DFT results

[r2SCAN] Fe2Ru3Ga (P-3m1): bulk modulus B = 232 GPa
[r2SCAN] Ag5Fe3F14 (R-3m): bulk modulus B = 70 GPa
[r2SCAN] HfV2 (I4_1/amd): bulk modulus B = 118 GPa; vs experiment: HfV2 (Fd-3m): bulk modulus 117 GPa (sound velocity)
[r2SCAN] Zn2BeN2 (P6_3/mmc): bulk modulus B = 168 GPa
[r2SCAN] NbVP2S6 (C2): bulk modulus B = 25 GPa
[r2SCAN] Fe5PdGa6 (Immm): bulk modulus B = 139 GPa
[r2SCAN] Mo5N6 (P6_3/mcm), ISPIN = 1: bulk modulus B = 323 GPa
[r2SCAN] Ni16CoFe6Si7O40 (Imm2): bulk modulus B = 205 GPa
[r2SCAN] Ag2BeSiO4 (I-4): bulk modulus B = 141 GPa
[r2SCAN] MgBeAlNbN4 (Pc): bulk modulus B = 169 GPa
[r2SCAN] HgZnAs4 (C2): bulk modulus B = 38 GPa
[r2SCAN+rVV10] RbNaLiMn3P3 (P4mm): bulk modulus B = 37 GPa